cubic W3Hg (Pm-3n, #223) (same cell size and shape as Ta3Hg) was studied in PBEsol, where its N(E) within ~0.2 eV of EF equals 0.422 states/eV per atom.
rhombohedral Mg2Cd3S3Se2 (R3m, #160) ((0001) plane strained biaxially by -1.5%) was studied in OFR2, where its atomic volume equals 24.7 Å³ per atom.
TiVW (I4mm) was studied in r²SCAN, where its ρ_calc equals 10.23 g/cc, its average nearest-neighbour interatomic distance equals 2.645 Å, its a equals 3.128 Å, its c-axis length equals 9.370 Å and its mean distance between the titanium site and the 8 closest atoms equals 2.773 Å.
LiZnPtSn (F-43m) was studied in PBEsol, where its ρ_calc equals 10.25 g/cc, its average nearest-neighbour interatomic distance equals 2.729 Å, its a equals 6.301 Å and its mean distance between the zinc site and the 8 closest atoms equals 2.729 Å.
Within rev-vdW-DF2, orthorhombic Hf2ZrAl3 (Cmmm, #65) (same cell size and shape as Hf2ZrIn3) is found to have a N(E) within ~0.2 eV of EF of 0.768 states/eV per atom.
orthorhombic HfAu (Pmma, #51) was studied in r2SCAN+SOC, where its atomic volume equals 19.1 Å³ per atom.
Within WC, trigonal Ba3S2Se (P-3m1, #164) (remark: doubtful: it includes the strain energy of another functional's geometry) is found to have an E_form of -2.11 eV atom⁻¹.
Within r²SCAN, cubic Cu2P (Fm-3m, #225) is found to have an E_form of -0.12 eV atom⁻¹.
Within MACE-MPA-0 (machine-learned potential), Ge3Si4C7 (R3m) is found to have a modulus of rigidity (Hill average) of 134.2 GPa, a VRH-averaged elastic modulus E of 326.0 GPa, an elastic stiffness coefficient c11 of 384.1 GPa, an elastic stiffness coefficient c12 of 112.5 GPa, an elastic stiffness coefficient c13 of 66.65 GPa and an elastic stiffness coefficient c33 of 454.9 GPa.
Within PBEsol, triclinic In2AlGa3As6 (P1, #1) is found to have an atomic volume of 24.4 Å³ per atom.
Within LDA, tetragonal MgTaSb (P4/nmm, #129) is found to have an atomic volume of 20.4 Å³ per atom.
tetragonal AlNb2W3 (P4/mmm, #123) was studied in PBEsol, where its atomic volume equals 16.1 Å³ per atom.
tetragonal Sr3Sc2Ag2O5Se2 (I4/mmm, #139) was studied in vdW-DF-C09, where its computed Eg equals 1.29 eV. Measurements on it find a band gap of 2.4 eV (polycrystal, 295 K, diffuse reflectance).
cubic VIrGe (F-43m, #216) was studied in LDA, where its bulk modulus B equals 216 GPa.
Cd4SnTe5 (R-3m) (on the lattice of Pb4SnTe5) was studied in PBEsol (remark: without LO-TO splitting), where its highest phonon wavenumber at q = 0 (without LO–TO splitting) equals 113 1/cm.
SrAuLiSi2 (I-4m2) was studied in TM, where its atomic volume equals 18.9 Å³ per atom.
Hg2SnGeAs4 (I-42m) was studied in SevenNet-0 (machine-learned potential), where its atomic volume equals 28.5 Å³ per atom.
tetragonal NaCd2AlS4 (I-42m, #121) was studied in r²SCAN, where its E_form equals -1.13 eV atom⁻¹.
NaHBrI (Pm) was studied in G0W0+BSE, where its binding energy of the first direct exciton equals 0.637 eV, its EX (lowest bright state) equals 5.501 eV and its n(589 nm) with excitonic effects equals 1.828.
tetragonal CuAgB2S4 (I-4, #82) ((100) plane strained biaxially by +2.4%) was studied in PBEsol+U, where its E_strained − E_unstrained equals 7.338 meV per atom and its average in-plane stress (tensile positive) equals 3.337 GPa.
ZnLa2N2 (I4/mmm) was studied in PBEsol, where its bulk modulus B equals 108 GPa.
triclinic ZnGa2STeSe2 (P1, #1) was studied in MS-B86bl, where its direction-averaged hole mass mh (harmonic mean) equals 0.335 m₀ and its ΔH_mix relative to ZnGa2SSe3 (P1) and ZnGa2STe3 (P1) equals 7.205 meV per atom.
rhombohedral Ba3MgO4 (R-3c, #167) was studied in PBEsol, where its one-third of the trace of the high-frequency dielectric tensor equals 4.292, its direction-averaged n(0) equals 2.072 and its birefringence n∥ − n⊥ relative to the optic axis equals 0.071.
Within AM05, CsSnAlF6 (P1) is found to have an effective mass of electrons of 1.07 m₀.